chalcopyrite LiAlTe2(110) surface, film thickness 15.7 Å by HISS → valence band maximum below the vacuum level 6.5 eV
Ca2NH(001) surface (Fd-3m), film thickness 12.5 Å by HSE12s (remark: doubtful: it includes the strain energy of another functional's geometry) → surface energy σ 0.6 J/m^2
B2 MnPd (Pm-3m) by PBEsol → near-Fermi-level density of states (DOS, window half-width ≈ 0.4 eV) 0.665 states/eV per atom, largest local spin magnetic moment μ_spin 3.849 μB; vs observed: MnPd (CuAuI type, P4/mmm): ordered moment = 4.4 μB (for Mn, 298 K, neutron diffraction)
In5S8 (I-4m2) by HSE06 → near-Fermi-level density of states (DOS, window half-width ≈ 0.4 eV) 0.648 states/eV per atom
cubic InAs (F-43m), neutral missing As atom, 32-atom simulation cell, In-rich chemical potentials by PET-OMat-S+D3(BJ) (machine-learned potential) → defect formation energy 1.9 eV
FrAuSe (Cmcm), (100) surface, 14.6 Å film by HSE06 → calculated minimum direct band gap 2.324 eV
kagome-staircase Ni3V2O8, Nb-for-vanadium substitution, 1/4 substitution by HSE06 → calculated maximum bandgap in the neighbourhood of the Fermi energy 3.514 eV, calculated HOMO-LUMO gap 3.514 eV, M_tot per cell 12 μB, largest local spin magnetic moment μ_spin 1.728 μB; vs observed: undoped Ni3V2O8 (Kagome staircase, Cmce): band gap = 2.29 eV (single crystal, 300 K, optical absorption)
Cd2In2O5(11-20) surface (R3m), film thickness 3.5 Å by r2SCAN+D3(BJ) (remark: doubtful: it includes the strain energy of another functional's geometry) → surface energy σ 1.0 J/m^2
Ba2SrFe2PbO9 (P-3m1) by SevenNet-l3i5 (machine-learned potential) → incompressibility 117 GPa
Sr2Ag3GaAl4 (P-4m2), neutral Ar interstitial defect, cell size N_atoms = 30 by PBEsol → near-Fermi-level density of states (DOS, window half-width ≈ 0.4 eV) 0.415 states/eV per atom
Ca2Pd4InSb3 (P-4m2), neutral antisite Sb on the Ca sublattice, cell size N_atoms = 30 by HISS → near-Fermi-level density of states (DOS, window half-width ≈ 0.4 eV) 0.365 states/eV per atom
Mn2B(101) surface (I4/mcm), film thickness 6.3 Å by PBEsol (remark: doubtful) → electron work function 4.7 eV
ScBi2AlO6(010) surface (P2_1/c), film thickness 5.6 Å by PBEsol → average distance from each atom to its closest neighbor 1.962 Å, slab thickness between the outermost nuclei 4.806 Å, minimum nearest-neighbour distance 1.826 Å
Ti2Ta4Nb(010) surface (P-1), film thickness 6.1 Å by HSE12s → calculated Eg 0.0 eV
Ca3PdGa3Ge2 (P31m), Si substituting for Ge, 1 in 6 by optB88-vdW (remark: doubtful: it includes the strain energy of another functional's geometry) → ΔE_sub 0.3 eV
Mg2SiO4 (I4_1/amd), As-for-Mg substitution, 1/8 substitution by HSE06 → calculated HOMO-LUMO gap 1.704 eV, M_tot per cell 1 μB, largest local spin magnetic moment μ_spin 0.345 μB
Hf2Zr2Se5Te3 (P3m1), neutral Se vacancy (site 5 of 5), 36-atom cell, from the pure elements by rev-vdW-DF2 → defect formation energy 3.8 eV
RbKCuAuCl2Br4 (I-4m2) by r2SCAN → alloy formation enthalpy from the I4/mmm parent compounds Rb2CuAuCl2Br4 and K2CuAuCl2Br4 0.274 meV per atom
BaN3Cl (P21/m), neutral N vacancy (2-fold site), 30-atom cell, from the pure elements by HSE06 → defect formation energy 0.5 eV
BaScCuSe3(010) surface (P2_1/m), film thickness 8.0 Å by HSEsol → electron affinity χ 2.8 eV
chalcopyrite ZnGeSb2 by PBEsol → average volume per atom 28 A^3/atom
PtS2 (Fd-3m), (001) surface, 10.0 Å film by MACE-MPA-0+D3(BJ) (machine-learned potential) → surface energy σ 1.1 J/m^2
CuSn4(101) surface (P4/nbm), film thickness 8.6 Å by PBEsol → electron work function 4.1 eV
ordered Hf0.75Zr0.25Se1.5Te0.5 (P2/m), neutral antisite Hf on the Te sublattice, 24-atom supercell, referenced to the pure elements by rev-vdW-DF2 (remark: doubtful: it includes the strain energy of another functional's geometry) → defect formation energy 3.1 eV